Formula, Symmetry, System, Theory, Result, experiment
Fe6AuSn4, R-3m, -, DFT-PBE, net magnetic moment μ 1.15 Bohr magnetons per atom, -
Ru3Co2Al5, P2/m, +1% uniaxial strain along [100], revPBE, "near-Fermi-level density of states (DOS, window half-width ≈ 0.2 eV) 0.641 states/eV per atom", -
YMg2 Laves phase, -, -, LAK, "near-Fermi-level density of states (DOS, window half-width ≈ 0.4 eV) 0.882 states/eV per atom", -
B2 MgTl, -, -, DFT-PBEsol, unit cell dimension a 3.605 angstrom; crystal density 8.103 g/cm3; average nearest-neighbour interatomic distance 3.122 angstrom, "a = 3.64 Å (CsCl type, 298 K)"
Sr3Hf2NbO9, P4/mmm, -, MACE-MPA-0 (machine-learned potential), C44 68.81 GPa; polycrystalline Poisson's ratio ν (Hill average) 0.271; polycrystalline longitudinal elastic wave velocity v_l 6.466 km s⁻¹; polycrystalline transverse sound velocity 3.625 km s⁻¹; Debye temperature Θ_D from the average sound velocity 498.3 K, -
ordered Hf0.5Zr0.5O2, P-4m2, +1% biaxial strain in the (001) plane, DFT-PBE, strain energy 3.881 meV atom⁻¹; average in-plane stress (tensile positive) 5.425 GPa, -
AuZn, Pm-3m, on the lattice of CuZn, DFT-PBE, "near-Fermi-level density of states (DOS, window half-width ≈ 0.2 eV) 0.208 states/eV per atom; Fermi velocity averaged over the Fermi surface 15.74 10⁵ m/s; G_VRH 63.20 GPa; VRH-averaged elastic modulus E 178.6 GPa; C11 366.2 GPa; C12 330.4 GPa", -
Cr4Pb2O9F2, C2/m, -, PBE+U, highest spin moment of any atom 2.460 μ_B, -
beta-silicon nitride, -, -2% biaxial strain in the (10-10) plane, SevenNet-0+D3(BJ) (machine-learned potential), average volume per atom 10.2 Å³ per atom, "unstrained Si3N4 (P63/m): volume 10.39 Å³/atom (200 K, diffraction)"
Heusler AuCuZn2, Fm-3m, -, PBE+D3, formation enthalpy -0.25 eV atom⁻¹, -
Ga2Al2SbPAs2, Aem2, -, GFN1-xTB (tight binding), bulk elastic modulus 64 GPa, -
lead telluride (PbTe), -, atomically thin sheet, DFT-PBEsol, EA 3.37 eV, -